First-principles data

We ran DFT-PBEsol on TaPtCu4 (space group F-43m) and found that its Poisson's ratio (Voigt–Reuss–Hill average) is 0.305, its vL (polycrystal) is 5.075 km s⁻¹, its vt (polycrystal) is 2.687 km s⁻¹ and its ΘD (elastic) is 384.1 K.

We ran DFT-HSE06 on BeZn2S3 (space group P3m1) and found that its computed band gap is 4.02 eV.

When Pb4ZnS5 (space group I-4m2) is calculated with PBEsol+U, the hole effective mass (harmonic mean over directions) is 0.646 m_e.

When Al2Se2Te (space group I41md) is calculated with PET-OMat-S (machine-learned potential), the elastic constant C44 is 17.75 GPa, the Poisson's ratio (Voigt–Reuss–Hill average) is 0.212, the vL (polycrystal) is 3.340 km s⁻¹, the vt (polycrystal) is 2.019 km s⁻¹ and the ΘD (elastic) is 214.4 K.

When BaCuSeF (space group P4/nmm) is calculated with AM05, the computed minimum direct band gap is 1.422 eV. In the lab, it shows a band gap of 3.0 eV (P4/nmm, 298 K, bulk, undoped).

We ran DFT-PBEsol on Cs2KRbAu2P2 (space group Pm) (at 4 GPa) and found that its lowest optical phonon frequency at Γ (imaginary shown as negative) is 47.03 cm⁻¹.

When MgZrIrRh (space group F-43m) is calculated with DFT-HSE06, the computed band gap is 0.00 eV.

When RhNiZn2 (space group Fm-3m) is calculated with DFT-r2SCAN, the density of states within about 0.2 eV of the Fermi energy is 0.347 states/eV per atom, the mean Fermi speed is 5.570 10⁵ m/s, the ħω_p (directional average) is 5.435 eV and the ⟨ρλ⟩ (orientational average) is 12.21 10⁻¹⁶ Ω m².

We ran DFT-PBEsol on Sc2ZrO (space group P63/mmc) (remark: without LO-TO splitting) and found that its highest optical phonon frequency at Γ is 400 cm⁻¹.

When Sr2SeTe (space group R3m) is calculated with DFT-r2SCAN, the formation enthalpy is -2.11 eV/atom.

We ran DFT-r2SCAN on Fe2Zn2Ge (space group P-3m1) and found that its computed band gap is 0.00 eV.

We ran DFT-r2SCAN on mercuric sulfide (space group R3m) (remark: without LO-TO splitting) and found that its highest optical phonon frequency at Γ is 279 cm⁻¹. Experimentally, HgS (P3121) has a highest zone-centre phonon of 342 cm⁻¹ (Raman and infrared spectroscopy).

We ran PET-OMat-S (machine-learned potential) on Sr2SnBi2 (space group Cmc21) (remark: without LO-TO splitting) and found that its highest optical phonon frequency at Γ is 134 cm⁻¹.

We ran DFT-HSE06 on Ba3GeS4O (space group R3m) (remark: doubtful: it includes the strain energy of another functional's geometry) and found that its formation enthalpy is -1.87 eV/atom.

When KAlSe2 (space group I4/mcm) is calculated with DD-r2SCANH, the computed band gap is 4.76 eV.

We ran DFT-r2SCAN on Cs2MgPbCl6 (space group Fm-3m) and found that its formation enthalpy is -2.01 eV/atom.

We ran HSE06+D3 on GaCl2Br (space group C2/m) (at 4.5 GPa) and found that its mean atomic volume is 24.7 Å³/atom.

We ran vdW-DF-cx on HfNbMo3 (space group R3m) (in the unit cell of TaNbMo3) and found that its density of states within about 0.2 eV of the Fermi energy is 0.677 states/eV per atom.

We ran DFT-PBEsol on Mg2Cd5STe6 (space group R3m) ((0001)-plane biaxial strain: -1.2%) (remark: without LO-TO splitting) and found that its highest optical phonon frequency at Γ is 357 cm⁻¹.

We ran DFT-r2SCAN on zinc-blende magnesium selenide (ε_biax = +3% in the (001) plane, all other strains zero) and found that its computed band gap is 3.01 eV. Experiment gives unstrained MgSe (zinc blende, F-43m) a band gap of 4.05 eV (300 K).

We ran RS-DDH+SOC on Ag2BiGaS4 (space group I-4) (in the unit cell of Ag2BiGaSe4) and found that its computed band gap is 1.87 eV.

When MoW2H3 (space group Cmcm) is calculated with r2SCAN-L, the formation enthalpy is 0.11 eV/atom.

When barium hexafluorostannate (space group R-3m) (+2% uniaxial deformation along [11-20], cell otherwise fixed) is calculated with DFT-r2SCAN, the lowest optical phonon frequency at Γ (imaginary shown as negative) is -41.30 cm⁻¹, the ε∞ (isotropic average) is 2.259 and the orientationally averaged refractive index in the long-wavelength limit is 1.503.

When Al4PAs2Sb (space group I-42m) is calculated with GFN1-xTB (tight binding), the lowest optical phonon frequency at Γ (imaginary shown as negative) is 43.80 cm⁻¹.